Calculated properties

MoW2Nb3 (space group No. 99) / DFT (PBEsol) / volume: 16 Å^3/atom
RhBa2 (space group No. 136) / DFT (PBEsol) / volume: 38 Å^3/atom
ordered Zr2.5Ti0.5Si2 (space group No. 83) / PET-OMAD-S (machine-learned potential) / volume: 18 Å^3/atom
ordered ZnGa1.5Al1.5 (space group No. 12) / DFT (PBEsol) / volume: 16 Å^3/atom
Bi2MgBa2 (space group No. 72) / hybrid DFT (HSE06) / volume: 40 Å^3/atom
CZGS (Cu2ZnGeS4) (space group No. 42) / DFT (PBEsol) / volume: 18 Å^3/atom
CoGeO3 (space group C2/c) / PET-OMat-S (machine-learned potential) / volume: 11 Å^3/atom [experiment: volume 11.11 Å³/atom (diffraction)]
Zr2Se3 (space group No. 148) / DFT (r2SCAN) / volume: 24 Å^3/atom
Rh6Al2B (space group Fm-3m) / DFT (r2SCAN) / volume: 13 Å^3/atom
GaMg2Ba2 (space group No. 15) / DFT (r2SCAN) / volume: 34 Å^3/atom
Ni3Pt (space group No. 12) / MEAM (force field) / volume: 12 Å^3/atom
CoSc2P (space group No. 38) / DFT (PBEsol) / volume: 16 Å^3/atom
LiSrMgSiN3 (space group C2/m) / DFT (r2SCAN) / volume: 12 Å^3/atom
TiScBa2O6 (space group No. 225) / OFR2 (remark: doubtful) / volume: 13 Å^3/atom
MnFe3Co2SnSi (space group P-4m2) / PET-OMat-S (machine-learned potential) / volume: 12 Å^3/atom
orthorhombic Cu2BaSe2 / PET-OMat-S (machine-learned potential) / volume: 22 Å^3/atom [experiment: volume 21.78 Å³/atom (diffraction)]
BeMg3Te4 (space group No. 215) / DFT (PBEsol) / volume: 30 Å^3/atom
AgRu (space group R-3m) / DFT (PBEsol) / volume: 15 Å^3/atom
PtRh4Ti5 (space group No. 123) / PET-MAD-S 1.6 (machine-learned potential) / volume: 15 Å^3/atom
Sr3Au4Al2 (space group C2/m) / DFT (r2SCAN) / volume: 25 Å^3/atom
VHfO4 (space group No. 47) / MACE-MPA-0 (machine-learned potential) / volume: 12 Å^3/atom
AsSeCl (space group No. 156) / r2SCAN+D3(BJ) / volume: 24 Å^3/atom
PdVTi2 (space group No. 40) / DFT (PBEsol) / volume: 15 Å^3/atom
Ga3InP2As2 (space group No. 8) / DFT (r2SCAN) / volume: 23 Å^3/atom